With DFT-PBEsol, we obtain for the layered hexagonal AlN(11-20) surface (9.9 Å thick layer) an electron affinity (EA) of 2.67 eV. Measurements on AlN (wurtzite, P63mc) find an electron affinity of 1.9 eV (298 K).

With r2SCAN+rVV10, we obtain for Sn-site As in Si2GeSn [Pmma] (25% As-doped) (remark: doubtful) a density of electronic states g(E) within roughly 0.4 eV on either side of the Fermi level of 0.218 states/eV per atom.

Calculations on an ultrathin sheet of C [R-3m] (5-layer) with rVV10 yield a work function φ of 4.34 eV. When C (graphene, P63/mmc) is measured, the work function is 4.39 eV (monolayer, threshold X-PEEM).

Calculations on Sn-site Fe in rutile SnO2 [P4_2/mnm] (substitution level 1/8) with DFT-PBE (remark: doubtful: the moment doesn't fit the electron count, so bands are partly filled on this k-mesh) yield a net spin magnetic moment per cell of 2.667 μ_B and a maximum spin magnetic moment on a single atom of 2.292 μ_B.